Calculated properties

[PBEsol+D3(BJ)] ordered InAs0.5Sb0.5 in P-4m2, No. 115: computed band gap = 0.00 eV [experiment: InAs0.5Sb0.5 (alloy, zinc blende, F-43m): band gap = 0.11 eV (film, 5 K, magneto-infrared transmission)]
[SCAN] In3Ga4P2As5 in R3m, No. 160: computed band gap = 0.22 eV
[GW (G₀W₀@PBE)] LaOI in P4/nmm, No. 129: computed band gap = 5.45 eV [experiment: band gap = 4.82 eV (powder, diffuse reflectance)]
[HSE06@PBE] MgAl2ZrO6 in Imm2: computed band gap = 5.66 eV
[DFT (PBE)] Mn3Fe3GaGe in P4mm, No. 99, +0.75% biaxial strain in the (001) plane: computed band gap = 0.00 eV
[DFT (PBE)] Ru2Ni in C2/m, No. 12, -1.5% biaxial strain in the (001) plane: computed band gap = 0.00 eV
[DFT (PBE)] Nb2Co3Ag in R-3m, No. 166, -1.5% uniaxial strain along [1-100], other dimensions held: computed band gap = 0.00 eV
[DFT (PBEsol)] orthorhombic LaVO3, no spin: computed band gap = 0.00 eV [experiment: LaVO3 (Pnma): optical gap = 1.0 eV (indirect absorption edge, approximate)]
[TPSS] PtPdSi2 in Pmn2_1, No. 31: computed band gap = 0.00 eV
[B3LYP] ordered MgTe0.5S0.5 in Cm, No. 8: computed band gap = 3.85 eV
[revPBE] alpha-Zr in P63/mmc: computed band gap = 0.00 eV [experiment: band gap = 0 eV (hexagonal, a metal, no gap)]
[PBE0] hexagonal LaCl3: computed band gap = 6.44 eV [experiment: band gap = 7.0 eV]
[HSE06@PBE] Ba2BiSbO6 in R-3, -1.6% biaxial strain in the (10-10) plane: computed band gap = 2.98 eV
[MS2] Ba2TiNbO6 in P4/mmm, No. 123, on the lattice of Pb2TiNbO6: computed band gap = 0.00 eV
[DFT-LDA] AlF3 in Pm-3m, No. 221, +1% biaxial strain in the (001) plane: computed band gap = 7.39 eV [experiment: unstrained AlF3 (R-3c): band gap = 11.0 eV (approximate value)]
[r2SCAN meta-GGA] B1 LiCl: computed band gap = 7.49 eV [experiment: band gap = 9.4 eV (rock salt, mostly low-temperature values)]